Simulation summary

Calculations on Sc$_{5}$Si$_{4}$ (Cmce, No. 64) with r²SCAN yield a rigidity modulus of 33 GPa and a Young's modulus of 89 GPa.
Calculations on chalcopyrite silver gallium sulfide (I$\bar{4}$2d, No. 122) with r²SCAN yield a r2SCAN-BTE κ$_{l}$ ∥ a at room temperature of 1.07 W/m·K, a lattice thermal conductivity along the b axis at room temperature (BTE, r2SCAN) of 1.07 W/m·K, a r2SCAN BTE lattice thermal conductivity along c at room temperature of 0.94 W/m·K, a phonon mean free path at 50% cumulative lattice thermal conductivity at room temperature (BTE, r2SCAN) of 11.8 nm, a Tr(κ$_{L}$)/3 of the isotopically pure material at room temperature (BTE, r2SCAN functional) of 1.03 W/m·K and a Γ$_{4ph}$/Γ$_{total}$ of heat-carrying phonons at room temperature (r2SCAN, BTE) of 33.3 %. Experimentally, it has a thermal conductivity of 1.5 W/(m K) (in the basal plane, 293 K) and a thermal conductivity of 1.4 W/(m K) (along c, 300 K).